DFT results

| Compound | Symmetry | System | Method | Result | observed |
|---|---|---|---|---|---|
| LiLaCdSbAs | Pmmm | 2 + 2 superlattice | r2SCAN | ΔH_f -0.8 eV per atom | - |
| niobium sulfide (NbS2) | - | sheet, two layers, parallel, S over a deeper S | PBE+D3(BJ) | density of states within about 0.2 eV of the Fermi energy 0.578 states/eV per atom; bilayer binding energy 0.567 J/m2 | - |
| tetragonal SrSi2 | - | - | PET-OMat-S (machine-learned potential) | cell volume per atom 23 Å³ per atom | volume = 22.63 Å³/atom (diffraction) |
| ZrAsBr | - | sheet | PET-OMat-S+D3(BJ) (machine-learned potential) | ΔH_f -0.9 eV per atom | - |